{"formula": "RhMn3Te8", "sg": "#166", "case": "two-dimensional crystal, 2 monolayers", "xc": "rVV10", "net magnetic moment μ [μ_B/atom]": 0.7}
{"formula": "(001)-oriented rutile HfO2 surface", "case": "6.4 Å thick", "xc": "r2SCAN", "E_vac − E_CBM [eV]": 1.9, "experimental value": "HfO2 (phase not stated): electron affinity 2.7 eV"}
{"formula": "(100)-oriented KIO2F2 surface", "sg": "#29", "case": "8.3 Å thick", "xc": "HSE06", "ionisation energy [eV]": 7.4}
{"formula": "CdI2", "case": "two-dimensional crystal", "xc": "r²SCAN+D4", "ionisation energy [eV]": 6.7}
{"formula": "CoPt3Se8", "sg": "#166", "xc": "PBEsol", "average DOS within approximately ±0.4 eV of the Fermi level [states/eV per atom]": 0.405}
{"formula": "(010)-oriented TiTaNi2Si2 surface", "sg": "#38", "case": "3.9 Å thick", "xc": "MVS", "vacuum work function [eV]": 4.6}
{"formula": "Co5Sb4", "sg": "#87", "xc": "PBEsol", "average DOS within approximately ±0.4 eV of the Fermi level [states/eV per atom]": 1.028, "DOS spin polarization near E_F [%]": -26.05, "highest spin magnetic moment among all atomic sites [μB]": 0.983}
{"formula": "Pt5NiGeSi2", "sg": "#38", "xc": "PBEsol", "average DOS within approximately ±0.2 eV of the Fermi level [states/eV per atom]": 0.227, "isotropic shear modulus μ (Hill approximation) [GPa]": 35.13, "Hill-averaged Young's modulus [GPa]": 99.93, "Poisson's ratio (Hill)": 0.422, "longitudinal sound speed in the polycrystalline material [km/s]": 4.172, "v_t (polycrystal) [km/s]": 1.529}
{"formula": "TiMo3Se8", "sg": "#25", "case": "Sb on the Se site (SbSe) (site 3 of 4), 1 of 16 replaced", "xc": "r2SCAN", "remark": "doubtful: it includes the strain energy of another functional's geometry", "substitution energy E_sub [eV]": 2.1}
{"formula": "KNa2PO3S", "sg": "Cm", "case": "Sb substituting for S, 1 in 4", "xc": "WC", "remark": "doubtful: it includes the strain energy of another functional's geometry", "substitution energy E_sub [eV]": 3.7}
{"formula": "CaPd7", "sg": "Fm-3m", "case": "neutral Pd vacancy (next to 2 Ca and 10 Pd), 32-atom cell", "xc": "r2SCAN", "avg. 1NN radial relaxation around the defect (+ outward, − inward) [Å]": -0.040, "displacement d_max of the most displaced host atom [Å]": 0.263}
{"formula": "CsLiZrF6", "sg": "#149", "xc": "PET-MAD-S 1.6 (machine-learned potential)", "remark": "without LO-TO splitting", "highest phonon wavenumber at q = 0 (without LO–TO splitting) [cm⁻¹]": 570}
{"formula": "PbZrO3", "sg": "#167", "xc": "HSE06", "ΔH_f [eV/atom]": -2.6}
{"formula": "RhSn2", "sg": "Fm-3m", "case": "Bi substituting for Sn, 1 in 16", "xc": "AM05", "average DOS within approximately ±0.4 eV of the Fermi level [states/eV per atom]": 0.371}
{"formula": "BaSn2O3", "sg": "#63", "xc": "MACE-MPA-0 (machine-learned potential)", "bulk modulus K [GPa]": 34}
{"formula": "Ti4FeRh", "sg": "P4/mmm", "xc": "BEEF-vdW", "average DOS within approximately ±0.2 eV of the Fermi level [states/eV per atom]": 0.835}
{"formula": "GeTe", "sg": "P212121", "xc": "r²SCAN+rVV10", "remark": "doubtful: it relaxed to a cell whose proportions differ from the given one's by over 8%", "average volume per atom [Å^3/atom]": 31, "experimental value": "GeTe (Fm-3m): volume 27.27 Å³/atom (diffraction)"}
{"formula": "ZrTiSeTe3", "sg": "#6", "case": "In on the Ti site (InTi), 1 of 4 replaced", "xc": "r²SCAN+D3(BJ)", "average DOS within approximately ±0.4 eV of the Fermi level [states/eV per atom]": 0.280}
{"formula": "Cu3Au-type Pt3Sn", "case": "Re substituting for Sn, 1 in 8", "xc": "r2SCAN", "cell length a [Å]": 4.020, "avg. dopant–NN distance (12 neighbors) [Å]": 2.787, "atomic volume change ΔΩ/Ω_0 [%]": -0.738}
{"formula": "(100)-oriented V3Mo8 surface", "sg": "#12", "case": "4.7 Å thick", "xc": "r2SCAN", "average DOS within approximately ±0.2 eV of the Fermi level [states/eV per atom]": 0.957}
{"formula": "Co2RhAg2Al5", "sg": "#38", "xc": "MACE-MPA-0 (machine-learned potential)", "remark": "doubtful: it relaxed to a cell whose proportions differ from the given one's by over 8%", "average volume per atom [Å^3/atom]": 14}
{"formula": "(001)-oriented Pt8PdCu2 surface", "sg": "#12", "case": "11.8 Å thick", "xc": "r2SCAN", "vacuum work function [eV]": 5.2}
{"formula": "K2Mn3S4", "sg": "#13", "case": "neutral K self-interstitial (K_{i}), cell size N_atoms = 36", "xc": "HISS", "remark": "not the ground state", "calculated largest spacing between adjacent energy levels near the Fermi level [eV]": 2.929, "M_tot per cell [μB]": 61, "highest spin magnetic moment among all atomic sites [μB]": 4.511}
{"formula": "Cs3GeF7", "sg": "#127", "case": "neutral vacant Cs site (VCs) (6-fold site), cell size N_atoms = 44", "xc": "DD-RSH-CAM", "calculated largest spacing between adjacent energy levels near the Fermi level [eV]": 6.878, "calculated energy separation between the highest filled and lowest empty states [eV]": 2.586, "M_tot per cell [μB]": 1, "highest spin magnetic moment among all atomic sites [μB]": 0.472}
{"formula": "Ti2RuB2", "sg": "#127", "xc": "r²SCAN+rVV10", "average DOS within approximately ±0.2 eV of the Fermi level [states/eV per atom]": 0.188}
{"formula": "(10-10)-oriented Fe2Si surface", "sg": "#189", "case": "11.1 Å thick", "xc": "HSE06", "average DOS within approximately ±0.2 eV of the Fermi level [states/eV per atom]": 0.278, "DOS spin polarization near E_F [%]": -6.40, "highest spin magnetic moment among all atomic sites [μB]": 3.000}
{"formula": "MgPb3S3Se", "sg": "Cm", "xc": "PBEsol", "average volume per atom [Å^3/atom]": 24}
{"formula": "(100)-oriented Ni8SnAs2 surface", "sg": "#2", "case": "12.3 Å thick", "xc": "MS-PBEl", "vacuum work function [eV]": 4.6}
{"formula": "MgVO3", "sg": "#63", "case": "Zn on the vanadium site (Zn_{V}), dopant: Zn, 25%", "xc": "DD-r²SCANH", "remark": "doubtful", "calculated largest spacing between adjacent energy levels near the Fermi level [eV]": 4.076}
{"formula": "Ba2SrAu6", "sg": "#162", "xc": "mBEEF", "remark": "doubtful: the average over energy may be far from the value at the Fermi level itself, and can even change the other way", "average DOS within approximately ±0.4 eV of the Fermi level [states/eV per atom]": 0.338}
{"formula": "Mg4La2PtAg", "sg": "Amm2", "case": "(110) surface, 3.9 Å film", "xc": "HSEsol", "remark": "doubtful: it includes the strain energy of another functional's geometry", "surface formation energy [J/m²]": 0.9}
{"formula": "Cs2AgPbCl6", "sg": "#87", "case": "S on the Cl site (SCl) (site 1 of 2), 1 of 18 replaced", "xc": "vdW-DF-cx", "average DOS within approximately ±0.4 eV of the Fermi level [states/eV per atom]": 0.291}